Computed values

Formula, Space group, Case, Functional, Long-wavelength refractive index (IPA), Δn(ω→0) in the IPA, expt.
orthorhombic LaScO₃, "Pnma, no. 62", "gap: HSE06, wavelength: 589, thickness: 500", "r²SCAN with independent particles and HSE06's gap, at long wavelengths", 2.041, 0.035, "LaScO3 (Pnma): refractive index 2.15 (film, ellipsometry at 400 nm)"
Tm₂Te₄O₁₁, "C2/c, no. 15", "gap: own, wavelength: 589, thickness: 500", "r²SCAN with independent particles and r²SCANh's gap, at long wavelengths", 2.09, 0.237, -
Sc2MoO6, P321, "gap: own, wavelength: 589, thickness: 500", "r²SCAN with independent particles and r²SCANh's gap, at long wavelengths", 2.323, 0.039, -
Ti₃GeO₈, "Cmmm, no. 65", "gap: HSE06, wavelength: 589, thickness: 500", "r²SCAN+rVV10 with independent particles and HSE06's gap, at long wavelengths", 2.33, 0.163, -
pyrite-type ZnSe₂, -, "gap: HSE06, wavelength: 589, thickness: 500", "r²SCAN with independent particles and HSE06's gap, at long wavelengths", 3.03, 0.000, -
jeppeite (K₂Ti₆O₁₃), "C2/m, no. 12", "gap: HSE06, wavelength: 589, thickness: 500", "r²SCAN with independent particles and HSE06's gap, at long wavelengths", 2.10, 0.107, -
YScO₃, "P6₃cm, no. 185", "gap: HSE06, wavelength: 589, thickness: 500", "r²SCAN with independent particles and HSE06's gap, at long wavelengths", 1.92, 0.033, -
Ta3O7F, Cmm2, "gap: HSE06, wavelength: 450, thickness: 500", "r²SCAN with independent particles and HSE06's gap, at long wavelengths", 2.134, 0.310, -
Sr(IO₃)₂·H₂O, "P2₁/c, no. 14", "gap: HSE06, wavelength: 589, thickness: 500", "r²SCAN with independent particles and HSE06's gap, at long wavelengths", 1.81, 0.073, -
Y2Pt2O7, Fd-3m, "gap: HSE06, wavelength: 275, thickness: 500", "r²SCAN with independent particles and HSE06's gap, at long wavelengths", 2.34, 0.000, -
spinel MnFe₂O₄, -, "gap: HSE06, wavelength: 589, thickness: 30", "r²SCAN+U with independent particles and HSE06's gap, at long wavelengths", 2.31, 0.000, "refractive index 2.3 (jacobsite, at 589 nm)"
La3YO6, Ia-3, "gap: HSE06, wavelength: 589, thickness: 500", "r²SCAN with independent particles and HSE06's gap, at long wavelengths", 1.935, 0.000, -
olivine-type NaLuGeO₄, -, "gap: HSE06, wavelength: 589, thickness: 500", "r²SCAN with independent particles and HSE06's gap, at long wavelengths", 1.733, 0.025, -
SrV₂O₅, "Pmmn, no. 59", "gap: HSE06, wavelength: 319, thickness: 500", "r²SCAN+U with independent particles and HSE06's gap, at long wavelengths", 1.98, 0.142, -
FeO, C2/c, "gap: HSE06, wavelength: 496, thickness: 200", "r²SCAN+U with independent particles and HSE06's gap, at long wavelengths", 2.18, 0.050, "FeO (Fm-3m): refractive index 2.32 (at 589 nm, approximate value)"
DyAlCO, P63mc, "gap: own, wavelength: 589, thickness: 500", "r²SCAN with independent particles and r²SCAN+rVV10's gap, at long wavelengths", 2.65, 0.247, -